Crystal	Space group	Case	Method	Remark	Calculated band-gap energy [eV]	experiment
rhombohedral Ga5As3Sb2	R3m	at 4 GPa	GGA-PBE	-	0.00	GaAs0.6Sb0.4 (alloy, F-43m): band gap = 0.95 eV (298 K, E0 transition; flash-evaporated films and bulk samples, optical measurement)
tetragonal MgSc2Ga2	P4/mbm	+0.5% biaxial strain in the (001) plane	DFT-LDA	-	0.00	-
orthorhombic HfSnS4	Cmmm	+2% biaxial strain in the (001) plane, other dimensions held	GGA-PBE	-	0.00	-
zinc-blende AlP	-	-	PBE0	-	3.09	band gap = 2.43 eV (zinc blende, 298 K)
hexagonal WMoP2Br2	P-6m2	at 0.5 GPa	r²SCAN+rVV10	-	0.00	-
ScIn2GaN4	P3m1	-	GW (G0W0 from PBE)	-	1.37	-
tetragonal Nb4N3	I4/mmm	on the lattice of W4N3	GGA-PBEsol	-	0.00	unstrained NbN0.75 (alloy): band gap = 0 eV (metallic, no gap)
monoclinic IrNi3Si4	Pm	-1.5% biaxial strain in the (010) plane	r2SCAN meta-GGA	-	0.00	-
β-BiAsO4	-	+2% biaxial strain in the (001) plane	GGA-PBE	-	2.63	-
tetragonal KLaSn2O6	P4/mmm	-	vdW-DF-cx	-	1.51	-
PbTl2GeTe2	-	2D sheet	revPBE	-	0.00	-
W3Mo5	C2	+1.2% biaxial strain in the (001) plane	GGA-PBEsol	-	0.00	-
rhombohedral CdPtH6	R-3m	-	PBE+D3(BJ)	-	2.86	-
tetragonal Zn2SSe	P-4m2	-	GW (G0W0 from PBE)	-	2.79	-
monoclinic ScAlN2	C2/m	+3% biaxial strain in the (001) plane, other dimensions held	HSE06 hybrid DFT	-	1.89	-
Cu2SSe	P3m1	-3% biaxial strain in the (100) plane	revPBE	-	0.00	-
trigonal GeZn2O3	P3m1	on the lattice of CdZn2O3	DFT-LDA	-	0.34	-
ZrCo3B2	P6/mmm	-1% uniaxial strain along [11-20]	r2SCAN meta-GGA	-	0.00	-
hcp Co	-	-0.8% biaxial strain in the (0001) plane	WC	-	0.00	unstrained Co (P63/mmc): band gap = 0 eV (a metal, no gap)
GeHf5N8	Pm	-	HSE06@PBE	-	2.42	-
tetragonal B2NAs	P-4m2	+0.5% biaxial strain in the (110) plane	r2SCAN meta-GGA	doubtful: the gap is so narrow that the bands may be crossed or inverted	0.14	-
cubic SrTiO3	Pm-3m	-	SCAN	-	2.41	band gap = 3.2 eV (bulk)
rhombohedral La2NP	R-3m	-1.5% biaxial strain in the (0001) plane	vdW-DF2	-	0.00	-
monoclinic SiO2	C2/c	+1.6% uniaxial strain along [001]	HSE06@PBE	-	7.40	unstrained SiO2 (phase not stated): band gap = 8.6 eV (bulk)